| Compound | Symmetry | Method | Remark | Result | lab value |
|---|---|---|---|---|---|
| LaPdBi₂ | P4/nmm, tetragonal | r2SCAN | - | root-mean-square Fermi velocity 5.13 10⁵ m/s; ratio of the middle to the lowest plasma frequency 1.9 | - |
| Cs₂RbCoCl₆ | Fm3̄m, cubic | HSE06 | - | calculated band gap 3.53 eV | - |
| Ni3Si7P10 | Pmm2 | PBEsol, quasi-harmonic to first order | - | mean linear thermal expansion at 300 K by PBEsol 3.2 10⁻⁶/K; mean linear thermal expansion from 300 to 1000 K by PBEsol 4.4 10⁻⁶/K; mean Grüneisen parameter at 300 K by PBEsol 0.52; thermal pressure coefficient at 300 K by PBEsol 1.04 MPa/K | - |
| KLiBe₂F₆ | I4, tetragonal | r2SCAN | - | energy of formation -3.37 eV per atom | - |
| Pt5PbSi | P4/mmm | r2SCAN | - | resistivity at 300 K 22.4 μΩ cm | - |
| HoCuSnCl₆ | R3̄, rhombohedral | r2SCAN | - | volume 29.3 Å³ per atom | - |
| LiMn₂CuAs₂ | P4₂/nmc, tetragonal | r2SCAN | - | density-of-states mass of the electrons 2.12 mₑ; electron mass in the lightest direction 0.80 mₑ; electron mass in the heaviest direction 1.70 mₑ; electrons' distance to the next band at their edge 0.01 eV; density-of-states mass of the holes 2.44 mₑ; hole mass in the lightest direction 0.67 mₑ | - |
| W₂ReB₂C₂ | P6₃mc, hexagonal | r2SCAN | - | density 14.43 g/cm³; energy above competing phases 69 meV/atom; cohesive energy 7.53 eV/atom; states at Fermi level 0.26 per eV per atom | - |
| Mg₂Zr | P3̄m1, trigonal | r2SCAN | - | density 3.45 g/cm³; energy above competing phases 67 meV/atom; cohesive energy 2.99 eV/atom; states at Fermi level 0.51 per eV per atom | - |
| Ni₂IrZnN | P4/mmm, tetragonal | r2SCAN | - | volume 11.4 Å³ per atom | - |
| RbTaB₂O₆ | Pmn2₁, orthorhombic | r2SCAN | - | energy of formation -2.78 eV per atom | - |
| ZnCN₂ | R3̄m, rhombohedral | r2SCAN | - | volume 10.6 Å³ per atom | ZnCN2 (I-42d): volume = 13.16 Å³/atom (293 K, diffraction) |
| rhombohedral PbZrO3 | R3m | r2SCAN | - | volume 14.7 Å³ per atom | PbZrO3 (Pbam): volume = 14.27 Å³/atom (100 K, diffraction) |
| M'-YTaO₄ | P2/c, monoclinic | HSE06 | - | calculated least direct gap 6.12 eV | YTaO4 (C2/c): optical gap = 5.0 eV (single crystal, absorption edge from Tauc plots of polarized transmittance) |
| NaLi₃Ba₂As₃ | P6̄2m, hexagonal | r²SCAN+rVV10 | - | width of the clear window above the lowest plasmon 0.35 eV; width of the hyperbolic range of photon energy 0.50 eV; chroma C* 8; lightness L* 60; redness a* -1; yellowness b* -8 | - |
| Sr2SiSe3S | P21 | at 0 K, r²SCAN+rVV10 | - | largest clamped Pockels coefficient r 5.13 pm/V; clamped n³r in the best direction 57.6 pm/V; largest clamped n³r over the permittivity along the field 2.06 pm/V | - |
| KNa2Li2Bi4 | I4/mmm | r²SCAN+rVV10 | - | volume 26.6 Å³ per atom | - |
| AlSiCN | P3m1, trigonal | r²SCAN+D4 | - | volume 10.3 Å³ per atom | - |
| Li₂MgPb₃ | P4/mmm, tetragonal | PBEsol | - | density 7.95 g/cm³; states at Fermi level 0.34 per eV per atom | - |
| Li₃MgPd₂Ge₂ | I4̄2d, tetragonal | r2SCAN | - | volume 14.3 Å³ per atom | - |
| Ta₂O₃F₄ | P4/m, tetragonal | HSE06 | without LO-TO splitting | top optical phonon 1026 cm⁻¹ | - |
| polar corundum FeGaO₃ | - | r²SCAN+U | - | net moment 0.00 μB per atom | FeGaO3 (orthorhombic Pc2_1n, Pna21): saturation moment per atom = 0.09 μB (ceramic, 5 K, vibrating sample magnetometry) |
| Ti₂InB₂ | P6̄m2, hexagonal | PBEsol | - | phonon-limited resistivity at 300 K along the best direction 10.98 μΩ cm; ratio of the highest to the lowest resistivity by direction 2.92; phonon-limited resistivity at 77 K by Ziman's formula 1.29 μΩ cm; rise of the phonon-limited resistivity with temperature at 300 K 0.42 % per K; Drude lifetime of the electrons at 300 K 27.2 fs; plasma energy in PBEsol 3.58 eV | - |
| CsZnGa₆ | R3̄m, rhombohedral | r2SCAN | - | net moment 0.00 μB per atom | - |